| formula | symmetry | case | theory | remark | result | experiment |
|---|---|---|---|---|---|---|
| O3 Ti1 V1 | R-3 | (01-12) surface plane | RPBE | - | energy of nitrogen adsorption with the revised Perdew–Burke–Ernzerhof (RPBE) functional 0.32 eV | - |
| orthorhombic SiS2 | Ibam | - | r2SCAN meta-GGA | - | calculated minimum direct band gap 3.61 eV | - |
| Ir7 Mg1 O48 Sr24 | P-1 | - | r2SCAN meta-GGA | - | shear modulus G 42 GPa; Young modulus 110 GPa | - |
| Cu1 O4 Ru1 | I4_1md | - | r2SCAN meta-GGA | - | net magnetization 0.00 Bohr magnetons per atom | - |
| Ba4 In6 O13 | Iba2 | - | r2SCAN meta-GGA | - | bulk modulus 114 GPa | - |
| Mg2 N1 Sc2 | P-3m1 | - | r2SCAN meta-GGA | - | calculated E_gap 0.00 eV | - |
| Fe1 Ge1 V2 | P4_2/mmc | (110) surface plane | r2SCAN meta-GGA | - | E_vac − E_F 4.45 eV | - |
| Ag2 Be1 Ge1 Se4 | I-4 | - | a search for surface states (r2SCAN) | may differ on a face or cut of like energy; a learned potential puts a cut that couldn't be used 0.08 J/m² lower | calculated in-gap extent of unoccupied surface states below the bulk CBM 0.13 eV; calculated in-gap extent of occupied surface states above the bulk VBM 0.31 eV; calculated total extent of surface states into the band gap 0.44 eV | - |
| Zn7In8SnP8S8 | P1 | - | HSE06 hybrid DFT | - | cell volume per atom 23.6 Å³ per atom | - |
| C7 Ga8 Hf1 | R-3m | - | r2SCAN meta-GGA | - | calculated E_gap 0.10 eV | - |
| In3 Mg1 Pd2 | Fd-3m | (100) surface plane | the study of adsorption in HSE06+D4 (starting from r2SCAN's structures) | - | E_ads(C) from HSE06+D4 4.033 eV; adsorption energy E_ads of CH3 calculated using HSE06 with the D4 dispersion correction 0.61 eV; ΔΔE_ads(C − CH3) with the D4-corrected HSE06 hybrid functional 3.42 eV | - |
| monoclinic CrBr3 | - | - | r2SCAN+rVV10 | - | cell volume per atom 26.6 Å³ per atom | CrBr3 (R-3): volume 25.74 Å³/atom (diffraction) |